Formula & Symmetry & lab value & Method & Remark & Result \\
\hline
BaV$_2$O$_6$ & C222 & - & HSE06 & - & theoretical smallest direct gap 4.40 eV; theoretical band gap with SOC 4.34 eV \\
ZnSbAsO$_6$ & P$\bar{3}$1c & - & HSE06 & - & theoretical smallest direct gap 3.96 eV; theoretical band gap with SOC 3.83 eV; theoretical SOC-corrected minimum direct gap 3.96 eV \\
Sr3Th2PuAs6 & C2/m & - & r²SCAN+rVV10 & - & theoretical smallest direct gap 0.43 eV; theoretical band gap with SOC 0.22 eV \\
Na3Mg2TaO6 & C2/m & - & r²SCAN & - & theoretical smallest direct gap 5.08 eV; theoretical band gap with SOC 4.91 eV \\
(C4H8O2S2)(C4H6O4) & P-1 & - & HSE06 & - & theoretical smallest direct gap 6.09 eV; theoretical band gap with SOC 6.04 eV \\
Cs$_3$Cd$_2$GeCl$_9$ & P$\bar{3}$m1 & - & HSE06 & - & theoretical smallest direct gap 3.59 eV; theoretical band gap with SOC 2.48 eV \\
Li$_5$TaO$_5$ & C2/m & - & HSE06 & - & theoretical smallest direct gap 5.52 eV; theoretical band gap with SOC 5.36 eV; theoretical SOC-corrected minimum direct gap 5.43 eV \\
HgCd$_2$Te$_3$ & Cc & - & HSE06 & - & theoretical smallest direct gap 1.01 eV; theoretical band gap with SOC 0.71 eV; theoretical SOC-corrected minimum direct gap 0.71 eV \\
Ba$_2$CdPuO$_6$ & P2$_1$/c & - & r²SCAN+U & - & theoretical smallest direct gap 1.33 eV; theoretical band gap with SOC 1.20 eV \\
NaCl-type YbS & - & optical gap = 0.98 eV (optical spectroscopy) & HSE06 & - & theoretical smallest direct gap 0.88 eV; theoretical band gap with SOC 0.09 eV; theoretical SOC-corrected minimum direct gap 0.28 eV \\
Cs3Ag2Cl2F5 & I4/mmm & - & HSE06 & - & theoretical smallest direct gap 1.43 eV \\
GeVF$_4$ & Pmn2$_1$ & - & HSE06 & - & theoretical smallest direct gap 3.21 eV \\
NiSb$_2$O$_6$ & P321 & NiSb2O6 (tetragonal trirutile, P42/mnm): band gap = 3.2 eV (powder, nanostructure, UV-vis absorption) & HSE06 & - & theoretical smallest direct gap 1.80 eV; theoretical band gap with SOC 1.80 eV \\
KMnF$_4$ & P2$_1$/c & - & HSE06 & - & theoretical smallest direct gap 3.72 eV \\
Ca$_2$PtO$_4$ & Pbca & - & HSE06 & - & theoretical smallest direct gap 2.41 eV; theoretical band gap with SOC 2.31 eV; theoretical SOC-corrected minimum direct gap 2.31 eV \\
Cs$_2$TlUI$_8$ & P$\bar{1}$ & - & r²SCAN+U & - & theoretical smallest direct gap 0.40 eV; theoretical band gap with SOC 0.32 eV \\
AgIn3Se5 & P1 & - & HSE06 & - & theoretical smallest direct gap 1.37 eV; theoretical band gap with SOC 1.32 eV \\
SiTe & C2 & SiTe (amorphous): optical gap = 1.24 eV (mobility edge to mobility edge transition, pump-probe reflectivity) & HSE06 & - & theoretical smallest direct gap 1.21 eV; theoretical band gap with SOC 0.85 eV; theoretical SOC-corrected minimum direct gap 1.15 eV \\
Rb$_2$HgPdF$_6$ & Fm$\bar{3}$m & - & r²SCAN & - & theoretical smallest direct gap 1.17 eV; theoretical band gap with SOC 0.83 eV \\
RbTbO$_2$ & R$\bar{3}$m & - & HSE06 & 4f levels left out & theoretical smallest direct gap 5.21 eV \\
Ac2ScCrO6 & P21/c & - & HSE06 & - & theoretical smallest direct gap 4.80 eV; theoretical band gap with SOC 4.79 eV \\
Cl$_{2}$Cs$_{2}$I$_{2}$Pd & No. 65 & - & HSE06 & - & theoretical smallest direct gap 2.16 eV; theoretical band gap with SOC 1.99 eV; theoretical SOC-corrected minimum direct gap 1.99 eV \\
Tl₅AsBr₈ & #216 & - & HSE06 & - & theoretical smallest direct gap 2.69 eV; theoretical band gap with SOC 2.46 eV; theoretical SOC-corrected minimum direct gap 2.59 eV \\
Rb$_2$BaPa$_2$S$_7$ & I4/mmm & - & HSE06 & - & theoretical smallest direct gap 2.49 eV; theoretical band gap with SOC 2.04 eV; theoretical SOC-corrected minimum direct gap 2.30 eV \\
Sn4OSe3 & Pmn21 & - & HSE06 & - & theoretical smallest direct gap 1.48 eV; theoretical band gap with SOC 0.84 eV; theoretical SOC-corrected minimum direct gap 1.45 eV \\
C$_6$H$_8$N$_2$OS & P2$_1$/c & - & HSE06 & - & theoretical smallest direct gap 4.41 eV; theoretical band gap with SOC 4.41 eV \\
Ca$_3$SbN & Pm$\bar{3}$m & - & GW (G0W0@r²SCAN) & - & theoretical smallest direct gap 1.49 eV; spectral weight of the quasiparticle peak at the VBM 0.75; renormalisation factor Z at the conduction-band minimum 0.78; theoretical band gap with SOC 1.38 eV; theoretical SOC-corrected minimum direct gap 1.38 eV \\
Cs2RbSr2Cl7 & I4/mmm & - & HSE06 & - & theoretical smallest direct gap 6.31 eV; theoretical band gap with SOC 6.17 eV \\
C$_{14}$H$_{16}$F$_2$N$_2$O$_3$ & P$\bar{1}$ & - & r²SCAN+rVV10 & - & theoretical smallest direct gap 3.64 eV \\
Ba$_2$RhIrO$_6$ & C2/m & - & HSE06 & - & theoretical smallest direct gap 0.81 eV \\
CoF2 & P42/mnm & - & HSE06 & - & theoretical smallest direct gap 5.04 eV \\
ErHo$_{2}$Rb$_{3}$Te$_{6}$ & No. 12 & - & HSE06 & 4f levels left out & theoretical smallest direct gap 2.66 eV \\